[r2SCAN+rVV10] YRb3Cl6 (P21/c): enthalpy of formation = -2.50 eV/atom
[r2SCAN] FeLaB4 (Cmmm), no spin: enthalpy of formation = -0.35 eV/atom
[r2SCAN] CoMgRbF6 (Imma): enthalpy of formation = -2.96 eV/atom
[r2SCAN+rVV10] Cr2BaP2 (I4/mmm): enthalpy of formation = -0.84 eV/atom
[r2SCAN+U] VCuLiF7 (C2): enthalpy of formation = -2.69 eV/atom
[r2SCAN] TlMg4As3 (P4/mmm): enthalpy of formation = -0.58 eV/atom
[r2SCAN] NbAgSe2 (P63mc): enthalpy of formation = -0.66 eV/atom
[PBE] Dy4Au9In3 (Pm-3m), no spin: enthalpy of formation = -0.71 eV/atom
[r2SCAN] FeCr4B3 (I4/mcm): enthalpy of formation = -0.28 eV/atom
[r2SCAN+U] CoCs2O3 (Cmcm): enthalpy of formation = -1.38 eV/atom
[PBE] Bi2PbSe4 (R-3m): enthalpy of formation = -0.44 eV/atom
[r2SCAN+rVV10] sodium iodate (R3m): enthalpy of formation = -0.90 eV/atom [experimental value: NaIO3 (Pnma): formation enthalpy -481.8 kJ/mol (298.15 K, National Bureau of Standards evaluation of thermochemical measurements)]
[r2SCAN] RhRuMgH5 (P4mm): enthalpy of formation = -0.08 eV/atom
[PBE] CoFeW2P2 (Pmc21): enthalpy of formation = -0.45 eV/atom
[PBE] LiBa3Bi2 (I4/mmm): enthalpy of formation = -0.82 eV/atom
[PBE] CrSO5H (C2/c): enthalpy of formation = -1.45 eV/atom
[r2SCAN+rVV10] Cu4NaSi2 (R-3m): enthalpy of formation = 0.03 eV/atom
[PBE] Zr2TiMo3 (P63/mmc): enthalpy of formation = -0.13 eV/atom
[r2SCAN] Al2Co2Th (I4/mmm): enthalpy of formation = -0.33 eV/atom
[PBE0] ilmenite-type MgSnO3 (R-3): enthalpy of formation = -2.14 eV/atom
[r2SCAN+rVV10] Cs2SiP2 (Ibam): enthalpy of formation = -0.64 eV/atom
[PBE0] BeLi2OF2 (R3m): enthalpy of formation = -2.94 eV/atom
[r2SCAN+U] Rb2CuFeF6 (I4/mmm): enthalpy of formation = -2.59 eV/atom
[r2SCAN] CsMoC2O6 (R-3): enthalpy of formation = -1.68 eV/atom
[r2SCAN+rVV10] chalcopyrite CuGaS2 (I-42d): enthalpy of formation = -0.71 eV/atom
[r2SCAN+rVV10] Be2I3Br (P21): enthalpy of formation = -0.75 eV/atom
[r2SCAN] Na2FeO3 (Cmcm): enthalpy of formation = -1.58 eV/atom
[r2SCAN+D3] Sc2ZnS4 (Fd-3m): enthalpy of formation = -1.86 eV/atom
[HSE06] BaSi(PO4)2 (C2/m): enthalpy of formation = -2.73 eV/atom
[r2SCAN] SnIn8Cu (P4/mmm): enthalpy of formation = 0.04 eV/atom
[r2SCAN+rVV10] RbIrCl6 (R-3m): enthalpy of formation = -1.05 eV/atom
[r2SCAN+U] Fe3CoLi4O8 (C2): enthalpy of formation = -1.83 eV/atom